Simulation summary

Crystal	Symmetry	System	experiment	Method	Computed band gap [eV]
trigonal SnGeS3	P-31m	lattice fixed to that of SnGeSe3	unstrained SnGeS3 (P21/c): band gap 2.23 eV	r²SCAN	0.00
orthorhombic InAl7N2Sb6	Pmm2	-	-	HSEsol	0.00
Co5Si	Cmmm	spins ferromagnetic	-	PBEsol	0.00
orthorhombic intermetallic Ta3W3Ti2	Immm	-	-	HSE12	0.00
tetragonal BeCu2GeSe4	I-42m	-	-	HSE06	0.74
tetragonal hafnium dioxide	-	-	HfO2 (phase not stated): band gap 5.8 eV	HSE06	6.36
rhombohedral aluminum zirconium carbide Al4Zr3C6	R-3m	-	-	PBEsol	0.00
orthorhombic CH3SiNO	Pnma	at p = 2 GPa	-	HSE06+D3(BJ)	7.05
TaNbS4	P-3m1	-2% biaxial strain in the (0001) plane	-	HSE12s	0.00
monoclinic intermetallic Ag2In5	C2/m	-	-	HSE06	0.00
TiSiGe	Fdd2	+3% uniaxial strain along [100]	-	LDA	0.00
Te2I	C2/m	+6.75% shear strain between [001] and [010]	unstrained Te2I (phase not stated): band gap 0.69 eV (single crystal, thermal gap from conductivity, electrical conductivity vs temperature)	LC-ωPBE	5.37
trigonal V10Si6C	P-31m	-	-	r²SCAN	0.00
orthorhombic intermetallic Ni7AgIn4	Imm2	at p = 2.5 GPa	-	r²SCAN	0.00
tetragonal intermetallic FeIr6Cu	P4/mmm	-3.6% axial strain in the [110] direction	-	SOGGA	0.00
hexagonal intermetallic LaLuNi4Ga2	P-6m2	-	-	HSE06	0.00